Calculated properties

In experiments on TlBr (Pm-3m), the longitudinal speed of sound is 2.142 km/s (CsCl type, single crystal, 298 K, Hill average of single-crystal constants, ultrasonic pulse), the transverse speed of sound is 1.096 km/s (CsCl type, single crystal, 298 K, Hill average of single-crystal constants, ultrasonic pulse) and the Debye temperature is 116 K (cubic, single crystal). With GGA-PBE, we obtain for CsCl-type TlBr (Pm-3m) a longitudinal speed of sound of 2.05 km/s, a transverse speed of sound of 1.03 km/s and a Debye temperature of 105 K.

In the lab, GdNi (Cmcm) shows an ordered moment of 0.11 μB (orthorhombic CrB type, for Ni, 25 K, Ni L2). With optB88-vdW, we obtain for GdNi (Cmcm) a spin moment of Gd of 6.96 μB and a spin moment of Ni of 0.03 μB.

Calculations on Hf2SnC MAX phase (P63/mmc) with r2SCANh yield a volume of 17 Å³/atom.

With MS2, we obtain for Mo2S3 (P21/m) a spin moment of Mo of 0.09 μB.

Calculations on inverse perovskite LiBaF3 with r2SCANh yield an electronic permittivity of 2.45.

Experiment gives TaPd3 (I4/mmm) a volume of 15.01 Å³/atom (diffraction). Calculations on D022 TaPd3 (I4/mmm) with RPBE yield a volume of 16 Å³/atom.

When KH (Fm-3m) is measured, a = 5.7 Å (B1). With BEEF-vdW, we obtain for KH (Fm-3m) a lattice constant a of 5.756 Å.

In the lab, ZnTe (F-43m) shows a highest zone-centre phonon of 177 cm⁻¹ (zinc blende, single crystal, 300 K, off-resonance Raman). With GGA-PBE, we obtain for ZnTe (F-43m) (remark: without LO-TO splitting) a highest zone-center phonon frequency of 168 cm-1.